Computed values

## AlB2-type HfB2 (P6/mmm), spin-orbit: if heavy
Ziman's formula (on r2SCAN's electron-phonon coupling, with PBEsol's spin-orbit correction) results
(1/ρ)(dρ/dT) of the phonon-limited resistivity at 300 K in r2SCAN with any SOC correction: 0.500 % per K

## Zn3GaAl5 (P3m1)
r2SCAN with the coupling to phonons results
Sommerfeld constant γ from r2SCAN: 9.37 mJ/(mol K²)

## Sc4Se3S2 (R-3m), (0001) surface
r2SCAN+rVV10 results
surface energy per unit area: 0.15 J/m2

## GaGeN3Zn (C222)
DFT (r2SCAN) results
shear modulus μ: 107 GPa
Young's modulus (Y): 270 GPa

## GeSb2 (P-3m1)
r2SCAN+rVV10 results
ωp (E ∥ a): 10.83 eV
ωp,b: 10.83 eV
c-axis plasma energy ħω_p: 10.81 eV
largest principal plasma frequency: 10.83 eV

## Mg9Ni16O32 (R3)
r2SCAN+U results
theoretical density: 4.96 g/cc
formation energy with respect to competing phases: 49 meV/atom

## GeSe4Si (I-4), temperature: 300
r2SCAN+rVV10 results
lattice thermal conductivity along the most conductive direction at 300 K (BTE, r2SCAN): 5.83 W m-1 K-1
lattice contribution to the thermal conductivity at 300 K (directional average, single isotope per element, r2SCAN + BTE): 4.69 W m-1 K-1
four-phonon contribution to the total scattering rate of heat-carrying phonons at 300 K (BTE, r2SCAN): 10.3 %
Λ50 at 300 K (phonon BTE, r2SCAN): 35.7 nm
lattice thermal conductivity along the a axis at 300 K from the Boltzmann transport equation with r2SCAN: 3.89 W m-1 K-1
b-axis κl at T = 300 K obtained by solving the BTE with the r²SCAN functional: 3.89 W m-1 K-1

## Al3GaZn2 (Cmcm)
DFT (r2SCAN) results
current spin polarization P (majority minus minority): 0.00 %

## N4WZn3 (Pmn21), temperature: 300
Boltzmann equation in PET-MAD, on a structure that the potential relaxed and DFT didn't results
MLIP-BTE ⟨κ_lat⟩ at 300 K: 44.47 W m-1 K-1
κL along the highest-κL direction (BTE, MLIP, 300 K): 46.66 W m-1 K-1
lattice thermal conductivity along the least conductive direction at 300 K (BTE, machine-learned potential): 41.27 W m-1 K-1
ratio of maximum to minimum directional lattice thermal conductivity at 300 K from the Boltzmann transport equation with a machine learning interatomic potential: 1.13
average isotopically pure lattice thermal conductivity at 300 K (BTE, machine-learning potential): 51.36 W m-1 K-1
mean relative phonon linewidth at 300 K (BTE, machine-learning potential): 0.59 %

## Al2DyNi (Cmcm)
r2SCAN+rVV10 results
current spin polarization P (majority minus minority): 0.00 %
root mean square Fermi velocity: 5.13 10⁵ m/s
min. plasma freq. over all directions: 3.12 eV
resistivity–MFP product: 17.2 10⁻¹⁶ Ω m²
ρλ figure of merit along the optimum axis: 11.9 10⁻¹⁶ Ω m²
ρλ along the worst axis: 25.5 10⁻¹⁶ Ω m²

## AsNa (P4/mmm)
DFT (r2SCAN) results
reflectivity difference ΔR between polarisations at λ = 555 nm: 83 points

## Cu3Sn4 (R-3m)
DFT (r2SCAN) results
magnetic moment: 0.00 μ_B/atom

## CaIr4Sn2Sb9As (P1)
r2SCAN+rVV10 results
magnetic moment: 0.00 μ_B/atom

## Al6NbZr (Fm-3m)
DFT (r2SCAN) results
V/N: 16.3 Å3/atom

## PdSe5 (R-3), temperature: 300
Boltzmann equation in PET-MAD, on a structure that the potential relaxed and DFT didn't results
mean relative phonon linewidth at 300 K (BTE, machine-learning potential): 12.24 %

## Ga2InRu (P-421m)
hybrid DFT (HSE06) results
computed smallest valence-to-conduction band separation at the same k-point: 1.17 eV

## Cd2ZnBe7Te10 (P1)
r2SCAN+rVV10 results
compression modulus: 56 GPa

## germanium selenide (GeSe) (Cmc21)
DD-r2SCANH with spin-orbit coupling results
computed energy gap: 0.97 eV
expt.: GeSe (Pnma): band gap = 1.0 eV (single crystal, optical absorption)

## tantalum trisulfide (TaS3) (P21/m)
r2SCAN+rVV10 results
magnetic moment: 0.00 μ_B/atom

## Ba4Ge2N5NaO (P-1)
DFT (r2SCAN) results
compression modulus: 68 GPa

## Nb6N7 (R-3), (3-2-12) surface
DFT (PBEsol) results
surface energy per unit area: 1.43 J/m2

## CaS3Y2 (P63/mmc)
DFT (r2SCAN) results
magnetic moment: 0.00 μ_B/atom

## AgSnTe3Y (Imm2)
HSEsol results
V/N: 29.3 Å3/atom

## mercury titanate (HgTiO3) (R-3)
r2SCAN+rVV10 results
V/N: 12.2 Å3/atom

## HfInNSc (P-6m2)
DFT (r2SCAN) results
theoretical density: 8.65 g/cc
formation energy with respect to competing phases: -2 meV/atom
cohesive energy (E_coh): 5.67 eV/atom
DOS(EF): 0.22 per eV per atom

## CCl3Sc3 (I4132)
r2SCAN, from the Fermi surface results
mean free-carrier plasma frequency ωpl: 1.80 eV

## tribarium tungstate (Ba3WO6) (I4/m)
r2SCAN+U results
magnetic moment: 0.00 μ_B/atom

## Be4Co3Fe (Im-3m)
DFT (r2SCAN) results
compression modulus: 195 GPa

## As3Sn4 (R-3m)
r2SCAN, for the best-conducting or the mean polarisation results
remark: above a zero of ε1 at 0.79 eV that is too damped to count
lowest plasmon energy for the electric field along the most conductive direction or averaged over directions: 15.62 eV

## O5Pd2Tl2 (P42/mmc), (100) surface
DFT (r2SCAN) results
surface energy per unit area: 0.65 J/m2

## CaCo2Si2 (I4/mmm), (105) surface, without spin polarization
DFT (PBEsol) results
electron work function: 3.37 eV

## CuO3Ta (R-3c)
r2SCANh results
computed energy gap: 1.72 eV
expt.: band gap = 2.23 eV (powder, diffuse reflectance)